Simulation summary

rev-vdW-DF2 predicts that MnP-type PtGe (space group Pnma) (remark: doubtful: it includes the strain energy of another functional's geometry) has a heat of formation of -0.44 eV per atom. In the lab, PtGe (Pnma) shows a formation enthalpy of -91 kJ/mol, or -0.47 eV per atom (by direct synthesis calorimetry).